Computed values

InGaSc$_{2}$N$_{4}$ (#111) | WC | calculated band gap: 1.6 eV
zincblende CuCl | DFT-r2SCAN | calculated band gap: 0.9 eV [experiment: band gap = 3.3 eV]
Ca$_{4}$Bi$_{2}$O (#139), -3% uniaxial strain along [001] | PBE0@PBE | calculated band gap: 2.0 eV
NaSnN (#186) | GW (G₀W₀@PBE) | calculated band gap: 1.6 eV
CsAuSe (#63) | GW (G₀W₀@PBE) | calculated band gap: 2.7 eV
Bi2ScAlO6 (P4/mmm) | DFT-r2SCAN | calculated band gap: 1.3 eV
LiGaS$_{2}$ (#164), +3% biaxial strain in the (0001) plane, other dimensions held | GW (G₀W₀@PBE) | calculated band gap: 2.5 eV [experiment: unstrained LiGaS2 (Pna21): band gap = 4.15 eV]
rock-salt AgCl (Fm-3m), +1.5% biaxial strain in the (110) plane | PBE0@PBE | calculated band gap: 3.0 eV [experiment: unstrained AgCl (Fm-3m): band gap = 3.25 eV (4.2 K, optical absorption)]
wurtzite CdS (#186) | PBEsol+D3(BJ) | calculated band gap: 1.0 eV [experiment: band gap = 2.4 eV (295 K)]
TaReSe$_{4}$ (#187) | r2SCAN+rVV10 | calculated band gap: 0.0 eV
Ga2AlN3 (Cm), +3% uniaxial strain along [100], other dimensions held | HSE06@PBE | calculated band gap: 3.5 eV [experiment: Ga2AlN3 (alloy, P63mc): band gap = 4.09 eV (film, photoluminescence peak)]
K4ZnP2 (R-3m), -0.5% biaxial strain in the (0001) plane | DFT-PBE | calculated band gap: 1.0 eV
SnSSe (P63mc), -0.75% biaxial strain in the (0001) plane | PBE+D3 | calculated band gap: 0.6 eV [experiment: SnSSe (alloy, P-3m1): band gap = 1.59 eV (nanostructure, diffuse reflectance)]
In$_{4}$GaAlP$_{6}$ (#156) | PBE0 | calculated band gap: 2.0 eV
LiAgTe (#216) | GW (G₀W₀@PBE) | calculated band gap: 1.4 eV
zabuyelite (Li$_{2}$CO$_{3}$) | HSE06@PBE | calculated band gap: 7.2 eV [experiment: optical gap = 7.5 eV (roughly, between 7.1 and 7.6 eV by the onset's assumed shape, at 295 K, by reflection electron energy loss spectroscopy)]
FeZnTe$_{2}$ (#115), +3.6% uniaxial strain along [110], other dimensions held | rev-vdW-DF2 | calculated band gap: 0.0 eV
Ag$_{2}$Ga$_{2}$Se$_{3}$Te (#156) | r2SCAN+D3(BJ) | calculated band gap: 0.0 eV
MnS (I-4m2), +1% biaxial strain in the (001) plane | DFT-HSE06 | calculated band gap: 3.3 eV
KSbS$_{2}$ (#166), on the lattice of KYS2 | DFT-PBE | calculated band gap: 1.0 eV [experiment: unstrained KSbS2 (C2/c): band gap = 1.67 eV (polycrystal, 300 K, database entry flagged as not calculated)]
YSc$_{2}$N$_{3}$ (#164) | B3LYP (remark: doubtful: the step to a band edge, which was taken from another method's bands, may not hold here) | calculated band gap: 1.4 eV
ZrSSe, isolated sheet, -1.5% biaxial strain in its plane | DFT-r2SCAN | calculated band gap: 0.9 eV
CdCu$_{5}$ (#191) | DFT-r2SCAN | calculated band gap: 0.0 eV
WSTe (#187) | DFT-HSE06 (remark: doubtful: the step to a band edge, which was taken from another method's bands, may not hold here) | calculated band gap: 0.3 eV